- Cr8Al [I4/mmm]: DFT (PBEsol) volume 11.4 Å³ per atom
- Ba2OHI [C2/m]: MACE-MPA-0 (machine-learned potential) volume 29.8 Å³ per atom
- NiSeO4 [Cmcm]: optPBE-vdW (remark: not the ground state) volume 12.0 Å³ per atom; vs experiment: volume = 11.58 Å³/atom (diffraction)
- Mo2RuNiSi2 [F-43m]: PET-OMat-S (machine-learned potential) volume 15.4 Å³ per atom
- TiTa2W5 [Pm]: hybrid DFT (HSE06) volume 16.3 Å³ per atom
- Ag5Al6 [Immm], at a pressure of 6 GPa: DFT (PBEsol) volume 15.9 Å³ per atom
- C6H16O14 [P-1], at a pressure of 0.5 GPa: rVV10 volume 7.3 Å³ per atom; vs experiment: C6H16O14 (P-1) at ambient pressure: volume = 7.50 Å³/atom (295 K, diffraction)
- PtMo2Se4Te2 [P-6m2]: DFT (LDA) volume 21.8 Å³ per atom
- NiSe2 [P-3m1]: rVV10 volume 19.1 Å³ per atom; vs experiment: NiSe2 (Pa-3): volume = 17.65 Å³/atom (diffraction)
- Ti2Cu3Ru [Cmmm]: HSE12s volume 13.6 Å³ per atom
- MnRhNiIn [Pmmm]: SevenNet-0 (machine-learned potential) volume 15.0 Å³ per atom
- L12 VPd3, +0.5% biaxial strain parallel to (001): AM05 volume 14.1 Å³ per atom; vs experiment: unstrained VPd3 (I4/mmm): volume = 14.34 Å³/atom (diffraction)
- HfTi2N3 [C2/m], +0.5% biaxial strain parallel to (010): DFT (LDA) volume 10.0 Å³ per atom
- plattnerite (PbO2), +1% biaxial strain parallel to (001): DFT (PBEsol) volume 14.4 Å³ per atom; vs experiment: unstrained PbO2 (P42/mnm): volume = 13.87 Å³/atom (diffraction)
- Lu2Pd3ZnSi4 [P-4m2]: HISS volume 16.5 Å³ per atom
- Sc2Rh4ZnAl [R-3m]: hybrid DFT (HSE06) volume 14.8 Å³ per atom
- Zn2GeAs3 [Cm]: DFT (PBEsol) (remark: doubtful: it relaxed to a cell whose proportions differ from the given one's by over 8%) volume 22.1 Å³ per atom
- ZrSi4C5 [R3m]: DFT (r2SCAN) volume 11.5 Å³ per atom
- MgCdZn5O7 [R3m]: mBEEF (remark: doubtful: the differences between the cells may be largely numerical noise or rounding) volume 12.7 Å³ per atom
- Mg3CrO6 [R3]: DFT (r2SCAN) volume 9.9 Å³ per atom
- MgLa2TaO6 [R-3]: PET-OMat-S (machine-learned potential) volume 12.9 Å³ per atom
- inverse spinel Mg2TiO4 [Imma], -1.5% biaxial strain parallel to (001): rigid-ion Morse (force field) volume 10.8 Å³ per atom
- UAs2 [Pnma], +2.4% biaxial strain parallel to (100): SevenNet-0 (machine-learned potential) volume 21.6 Å³ per atom; vs experiment: unstrained UAs2 (P4/nmm): volume = 21.15 Å³/atom (diffraction)
- Ba2NbIrO6 [Fm-3m]: BLYP volume 14.3 Å³ per atom
- Li2Ba2SbBi [P-6m2]: PET-MAD-S 1.6 (machine-learned potential) volume 32.8 Å³ per atom
- CaI2 [Pnma]: DFT (PBEsol) volume 40.2 Å³ per atom
- RuCu3Ga5 [I-4m2], at a pressure of 10 GPa: DFT (r2SCAN) volume 14.4 Å³ per atom
- LiAg2TaSe4 [I-4], -4.5% strain applied along the [100] axis: hybrid DFT (HSE06) volume 26.1 Å³ per atom
- YPd5Al2 [I4/mmm], at a pressure of 10 GPa: DFT (r2SCAN) volume 14.8 Å³ per atom
- PtCu15 [P-6m2]: hybrid DFT (HSE06) volume 12.3 Å³ per atom
- Ti2Pt2InSb [I-42d], +1.2% biaxial strain parallel to (001): DFT (r2SCAN) volume 20.0 Å³ per atom
- CdCoO2 [P4/nmm]: SOGGA (remark: not the ground state) volume 11.2 Å³ per atom